We ran r2SCAN+D3(BJ) on lithium lanthanum yttrium selenide (Li2LaYSe4) (space group P2/m) (remark: doubtful: it includes the strain energy of another functional's geometry) and found that its formation energy per atom is -1.98 eV atom⁻¹.
When Ca2CdSO6 (space group R-3) is calculated with SCAN+rVV10, the mean atomic volume is 11.1 A^3/atom.
We ran hybrid DFT (HSE06) on Ga2Se2Te (space group I41md) (-1.5% biaxial strain in the (110) plane) and found that its mean atomic volume is 29.0 A^3/atom. When unstrained Ga2Se2Te (I41md) is measured, the volume is 28.26 Å³/atom (diffraction).
We ran DFT (r2SCAN) on the Ru-Pt-Al compound RuPt5Al6 (space group C2/m) and found that its mean nearest-neighbour (NN) distance of ruthenium for a coordination number of 8 is 2.639 Å and its mean nearest-neighbour (NN) distance of platinum for a coordination number of 8 is 2.660 Å.
When La2Ni2GeP (space group P-6m2) is calculated with LAK, the mean atomic volume is 21.0 A^3/atom.
When SrS (space group R3m) is calculated with GW (G0W0 from r2SCAN), the calculated band gap is 4.33 eV. Experimentally, SrS (face-centred cubic, Fm-3m) has a band gap of 4.3 eV.
When Sr2OTe (space group P4/nmm) is calculated with SCAN, the mean atomic volume is 27.3 A^3/atom.
We ran DFT (r2SCAN) on copper tin fluoride (CuSnF6) (space group P-1) (ε_[010] = -3%, uniaxial) and found that its maximum spin magnetic moment on a single atom is 0.817 μ_B, its E_strain is 1.100 meV per atom and its longitudinal stress in uniaxial tension (+) or compression (−) is -0.913 GPa.
We ran SCAN+rVV10 on the Ca-Al-Sn compound Ca3Al4Sn2 (space group P-62m) and found that its calculated band gap is 0.00 eV.
When BaLuO2Cl (space group P4mm) is calculated with DFT-PBEsol, the n_avg (long-wavelength limit, mean over directions) is 1.882 and the birefringence Δn (n_e − n_o) is -0.073.
When Mg2Zn2S3Se (space group Pm) (ε_[010] = +0.8%, uniaxial) is calculated with DFT (r2SCAN), the calculated E_g^dir is 2.886 eV.
When BaPbSe2 (space group P4/mmm) is calculated with DFT-PBEsol, the mean atomic volume is 31.8 A^3/atom.
When Hg8S6TeSe (space group Pm) is calculated with r2SCAN+D4, the formation energy per atom is -0.24 eV atom⁻¹.
When Be2SnGeAs4 (space group I-4) ((001)-plane biaxial strain: +2%, cell clamped out of plane) is calculated with RS-DDH, the calculated E_g^dir is 1.449 eV.
We ran DFT (r2SCAN) on ReB2-type RuB2 and found that its D(E) averaged from about 0.2 eV below to about 0.2 eV above E_F is 0.342 states/eV per atom, its unscreened plasma energy averaged over polarisation directions is 3.669 eV, its Drude ħω_p (ab-plane component) is 2.099 eV, its bare c-axis plasma frequency ω_p,c is 5.619 eV, its product of resistivity and electron mean free path, averaged over directions is 15.72 10⁻¹⁶ Ω m² and its basal-plane resistivity scaling figure of merit (ρ_0λ) is 34.52 10⁻¹⁶ Ω m².
We ran hybrid DFT (HSE06) on chalcopyrite LiInTe2 (under biaxial strain of +0.8% in the (110) plane) and found that its calculated E_g^dir is 2.240 eV. As measured, unstrained LiInTe2 (chalcopyrite, I-42d) has a band gap of 1.46 eV.